| formula | symmetry | theory | remark | result | observed |
|---|---|---|---|---|---|
| orthorhombic Ba2MnOF5 | Cmmm | r²SCAN+U | the magnetic order is undecided | largest atomic magnetic moment 3.30 μ_B; magnetisation μ_0M 0.35 T; energy gain of the FM state over the most stable alternative spin configuration 0.0 meV per magnetic atom | - |
| LiMnBi | P4/nmm | r2SCAN | - | largest atomic magnetic moment 4.16 μ_B; magnetisation μ_0M 0.00 T | - |
| HfTi4MnSb2 | I4/mcm | r2SCAN | the magnetic order is undecided | largest atomic magnetic moment 2.67 μ_B; magnetisation μ_0M 0.04 T; absolute DOS spin polarization at E_F 7 %; energy gain of the FM state over the most stable alternative spin configuration 3 meV per magnetic atom | - |
| thiospinel MnSc2S4 | - | r2SCAN | - | largest atomic magnetic moment 4.22 μ_B; magnetisation μ_0M 0.00 T; energy gain of the FM state over the most stable alternative spin configuration -6 meV per magnetic atom | ordered moment 5.27 μB (cubic spinel, single crystal, for Mn, 1.38 K, single-crystal neutron diffraction refinement) |
| Cr3AsN | I4/mcm | r2SCAN | - | largest atomic magnetic moment 2.56 μ_B; magnetisation μ_0M 0.21 T; absolute DOS spin polarization at E_F 13 %; energy gain of the FM state over the most stable alternative spin configuration -255 meV per magnetic atom | - |
| MnFeCrTcO6 | R3 | r²SCAN+U | - | largest atomic magnetic moment 4.08 μ_B; energy gain of the FM state over the most stable alternative spin configuration -149.5 meV per magnetic atom | - |
| monoclinic ScCrF5 | C2/c | r²SCAN+rVV10 | the magnetic order is undecided | largest atomic magnetic moment 3.02 μ_B; magnetisation μ_0M 0.47 T; energy gain of the FM state over the most stable alternative spin configuration 0.0 meV per magnetic atom | - |
| monoclinic CsFeSnS4 | Cm | r²SCAN+rVV10 | - | largest atomic magnetic moment 3.45 μ_B; magnetisation μ_0M 0.00 T; energy gain of the FM state over the most stable alternative spin configuration -312 meV per magnetic atom | - |
| tetragonal MnCo4Al8 | I4/mmm | r2SCAN | - | largest atomic magnetic moment 3.89 μ_B; magnetisation μ_0M 0.37 T; absolute DOS spin polarization at E_F 24 %; energy gain of the FM state over the most stable alternative spin configuration 67 meV per magnetic atom | - |
| rhombohedral Cu3Co2ScO8 | R-3m | r2SCAN | - | largest atomic magnetic moment 2.58 μ_B; magnetisation μ_0M 0.00 T; absolute DOS spin polarization at E_F 0.0 % | - |
| tetragonal TiFe2Co4Al | P4/mmm | r2SCAN | - | largest atomic magnetic moment 3.07 μ_B; magnetisation μ_0M 1.33 T; absolute DOS spin polarization at E_F 58 %; energy gain of the FM state over the most stable alternative spin configuration 296 meV per magnetic atom | - |
| cubic Cu3Mg4HfO12 | Im-3 | r2SCAN | the magnetic order is undecided | largest atomic magnetic moment 0.26 μ_B; magnetisation μ_0M 0.18 T; energy gain of the FM state over the most stable alternative spin configuration 3 meV per magnetic atom | - |
| monoclinic KFeS2 (potassium dithioferrate) | P21/c | r2SCAN | - | largest atomic magnetic moment 3.32 μ_B; magnetisation μ_0M 0.00 T; energy gain of the FM state over the most stable alternative spin configuration -564 meV per magnetic atom | KFeS2 (C2/c): ordered moment 2.43 μB (powder, for Fe, neutron diffraction) |
| hexagonal La2IrAs2 | P63/mmc | r2SCAN | - | largest atomic magnetic moment 0.14 μ_B; magnetisation μ_0M 0.02 T; absolute DOS spin polarization at E_F 27 %; energy gain of the FM state over the most stable alternative spin configuration 4 meV per magnetic atom | - |
| orthorhombic CoI2 (cobalt iodide) | Pmc21 | r²SCAN+rVV10 | - | largest atomic magnetic moment 2.39 μ_B; magnetisation μ_0M 0.00 T; energy gain of the FM state over the most stable alternative spin configuration -60 meV per magnetic atom | - |
| orthorhombic K2CoS2 | Ibam | r²SCAN+rVV10 | - | largest atomic magnetic moment 2.24 μ_B; magnetisation μ_0M 0.00 T; energy gain of the FM state over the most stable alternative spin configuration -115 meV per magnetic atom | - |
| tetragonal Cs4MnPF3 | P4/nmm | r2SCAN | - | largest atomic magnetic moment 3.90 μ_B; magnetisation μ_0M 0.00 T; energy gain of the FM state over the most stable alternative spin configuration -440 meV per magnetic atom | - |
| Ba2AgUO6 | I4/m | r2SCAN | - | largest atomic magnetic moment 0.40 μ_B; magnetisation μ_0M 0.00 T; energy gain of the FM state over the most stable alternative spin configuration -19.2 meV per magnetic atom | - |
| Na5Fe2O8 | Cmm2 | r²SCAN+U | - | largest atomic magnetic moment 2.36 μ_B; magnetisation μ_0M 0.00 T; energy gain of the FM state over the most stable alternative spin configuration -6 meV per magnetic atom | - |
| cubic SrEuMgWO6 | F-43m | r2SCAN | - | largest atomic magnetic moment 6.76 μ_B; magnetisation μ_0M 0.66 T; energy gain of the FM state over the most stable alternative spin configuration 4 meV per magnetic atom | - |
| tetragonal AuUSe | P4/nmm | PBE | - | largest atomic magnetic moment 2.41 μ_B; magnetisation μ_0M 0.51 T; absolute DOS spin polarization at E_F 85 %; energy gain of the FM state over the most stable alternative spin configuration 47 meV per magnetic atom | - |
| monoclinic BeWCl5 | C2/m | r²SCAN+U+rVV10 | - | largest atomic magnetic moment 1.89 μ_B; magnetisation μ_0M 0.00 T; energy gain of the FM state over the most stable alternative spin configuration -42 meV per magnetic atom | - |
| hexagonal CePt2Al3 | P6/mmm | r2SCAN | - | largest atomic magnetic moment 0.80 μ_B; magnetisation μ_0M 0.00 T; absolute DOS spin polarization at E_F 0.0 %; energy gain of the FM state over the most stable alternative spin configuration -8 meV per magnetic atom | - |
| rhombohedral Ti2Fe2Ru2SnSb | R-3m | r2SCAN | - | largest atomic magnetic moment 1.74 μ_B; magnetisation μ_0M 0.00 T; absolute DOS spin polarization at E_F 0.0 %; energy gain of the FM state over the most stable alternative spin configuration -43 meV per magnetic atom | - |
| hexagonal RbMnVO4 | P63 | PBE | - | largest atomic magnetic moment 3.67 μ_B; magnetisation μ_0M 0.00 T; energy gain of the FM state over the most stable alternative spin configuration -33 meV per magnetic atom | - |
| orthorhombic Nd4Cu3ReO12 | Pmmn | r2SCAN | 4f moments left out; the magnetic order is undecided | largest atomic magnetic moment 0.46 μ_B; magnetisation μ_0M 0.08 T; absolute DOS spin polarization at E_F 56 %; energy gain of the FM state over the most stable alternative spin configuration 0.0 meV per magnetic atom | - |
| rhombohedral EuCu4As2 | R-3m | r²SCAN+rVV10 | - | largest atomic magnetic moment 6.72 μ_B; magnetisation μ_0M 0.71 T; absolute DOS spin polarization at E_F 42 %; energy gain of the FM state over the most stable alternative spin configuration 5 meV per magnetic atom | - |
| triclinic Na2LiFe2O5 | P1 | r2SCAN | - | largest atomic magnetic moment 3.46 μ_B; magnetisation μ_0M 0.10 T; energy gain of the FM state over the most stable alternative spin configuration -150 meV per magnetic atom | - |
| tetragonal LiFeAs (lithium iron arsenide) | P4/nmm | r²SCAN+rVV10 | - | largest atomic magnetic moment 2.79 μ_B; magnetisation μ_0M 0.00 T; absolute DOS spin polarization at E_F 0.0 %; energy gain of the FM state over the most stable alternative spin configuration -102 meV per magnetic atom | - |
| hexagonal ScCo3C | P63/mmc | r2SCAN | - | largest atomic magnetic moment 1.12 μ_B; magnetisation μ_0M 0.02 T; absolute DOS spin polarization at E_F 4 %; energy gain of the FM state over the most stable alternative spin configuration -11 meV per magnetic atom | - |
| rhombohedral MgNiCo3O8 | R3m | r²SCAN+U | the magnetic order is undecided | largest atomic magnetic moment 1.03 μ_B; magnetisation μ_0M 0.00 T; energy gain of the FM state over the most stable alternative spin configuration 0.0 meV per magnetic atom | - |
| Mn3WO6 | R-3 | r²SCAN+U | - | largest atomic magnetic moment 4.14 μ_B; magnetisation μ_0M 0.00 T; energy gain of the FM state over the most stable alternative spin configuration -13 meV per magnetic atom | Mn3WO6 (Ni3TeO6-type, R3): ordered moment 4.4 μB (for Mn, 5 K, neutron powder diffraction) |